Formula; Symmetry; Case; Functional; Remark; Result; measured
alpha-CaH2; -; +2.25% shear deformation between [001] and [100]; PBE; -; "average nearest-neighbor distance ⟨dNN⟩ 2.290 angstrom; shortest Ca nearest-neighbour distance 2.233 angstrom; d_max from Ca to its first coordination shell 2.641 angstrom"; -
wurtzite ZnS; P63mc; -; PET-OMat-S+D3(BJ) (machine-learned potential); without LO-TO splitting; maximum zone-center phonon frequency (no LO-TO splitting) 337 cm-1; ZnS (F-43m): highest zone-centre phonon 277 cm⁻¹ (Raman scattering at room temperature)
ZrTi3O8; C222; -; GFN1-xTB (tight binding); doubtful; harmonic average of the effective mass of holes over crystal directions 3.545 m_e; -
Sn4S5Se3; -; two-dimensional (2D) nanosheet, biaxial strain ε∥ = +1.2%; PBEsol+D3; doubtful; IP 6.27 eV; -
Bi2STe2; R3m; -; revPBE+D3(BJ); -; calculated minimum vertical band gap 0.521 eV; Bi2STe2 (R-3m): band gap 0.22 eV (polycrystal, from the Seebeck coefficient against temperature)
Hf2SnSiO8; I-4m2; ε_biax = -3% in the (001) plane; LAK; -; "harmonic average of the effective mass of holes over crystal directions 1.464 m_e; energy relative to the unstrained structure 28.54 meV/atom; mean in-plane stress (negative in compression) -12.64 GPa"; -
Mn4NiZn5; Cmmm; -; PET-OMat-S (machine-learned potential); -; minimum optical phonon frequency ω_min at the Γ point (imaginary modes negative) -41.61 cm-1; -
Mg2CdZn3O6; P3m1; ε_biax = +1% in the (11-20) plane; PBEsol+D3; -; calculated minimum vertical band gap 1.337 eV; -
double perovskite Ba2LiReO6; -; -; vdW-DF-C09; -; calculated E_gap 1.82 eV; -
Mo3Cr3Si2; R32; +3% uniaxial strain along [0001], other dimensions held; PBEsol; -; "D(E) averaged from about 0.2 eV below to about 0.2 eV above EF 0.666 states/eV per atom; energy relative to the unstrained structure 14.27 meV/atom; uniaxial stress (tension positive) 11.97 GPa"; -
TiSiC2; P3m1; -; SevenNet-l3i5 (machine-learned potential); without LO-TO splitting; maximum zone-center phonon frequency (no LO-TO splitting) 833 cm-1; -
SrSnTi2O6; P4/mmm; -; PBEsol; doubtful; average electron effective mass 0.59 m_e; -